DFT results

At the PBEsol level, Au3VSSe3 in No. 160 shows a volume of 25.6 Å³ per atom. At the r2SCAN+D3(BJ)-ATM level, Pd3Rh in No. 221 shows a volume of 14.5 Å³ per atom. According to HSE06, B19 WIr has a volume of 14.7 Å³ per atom. Experimentally, it has a volume of 14.78 Å³/atom (diffraction). According to LDA, Zn3S2Se in No. 71 has a volume of 16.1 Å³ per atom. According to PET-MAD-S 1.6 (machine-learned potential), In2GaAlP4 in No. 82 has a volume of 22.9 Å³ per atom. At the r2SCAN+rVV10 level, BeCu2GeSe2S2 in No. 5 shows a volume of 18.4 Å³ per atom. At the PBEsol level, magnesium cyanamide in No. 62 (at 6 GPa) shows a volume of 9.9 Å³ per atom. According to r2SCAN, Ta6MoRh in Cmmm has a volume of 17.0 Å³ per atom. At the LDA level, LaPdHgGa2 in No. 119 shows a volume of 19.9 Å³ per atom. According to PET-OMat-S (machine-learned potential), Cd2SnGeAs4 in No. 82 has a volume of 28.0 Å³ per atom. At the MS1 level, Ni2CuAl3 in Cmmm (at 20 GPa) shows a volume of 10.9 Å³ per atom. At the HISS level, RbCu2VS4 in No. 40 shows a volume of 23.5 Å³ per atom. When RbCu2VS4 (Ama2) is measured, the volume is 22.71 Å³/atom (293 K, diffraction). At the PBEsol level, LiBaSrO6I in R3 shows a volume of 12.9 Å³ per atom. According to SevenNet-l3i5 (machine-learned potential), SnTaNbO6 in No. 8 (under biaxial strain of +0.5% in the (001) plane) has a volume of 15.1 Å³ per atom. According to rSCAN, NaGaGe in No. 194 has a volume of 23.7 Å³ per atom. At the PBEsol level, Rb2Ga2SeTe3 in C2 shows a volume of 35.0 Å³ per atom. According to LDA, Cs2RbIrH6 in No. 225 has a volume of 16.4 Å³ per atom. According to PET-OMat-S (machine-learned potential), Sc2AlN3 in No. 71 has a volume of 10.6 Å³ per atom. At the r2SCAN level, TiVCu2Ge4 in No. 99 shows a volume of 14.4 Å³ per atom. At the HSE06 level, LaSc2Ga3 in No. 123 (under biaxial strain of -1.6% in the (001) plane) shows a volume of 20.9 Å³ per atom. At the PBEsol level, K4CaSnSe2Te2 in No. 6 shows a volume of 40.2 Å³ per atom. According to SevenNet-0+D3(BJ) (machine-learned potential), BeHg3S2Se2 in No. 42 has a volume of 23.8 Å³ per atom. According to PET-MAD-S 1.6 (machine-learned potential), Ba2Zn4AlGaIn2 in Amm2 has a volume of 23.8 Å³ per atom. According to r2SCAN, Rh5Co in No. 123 (at 1.5 GPa) (remark: doubtful) has a volume of 13.3 Å³ per atom.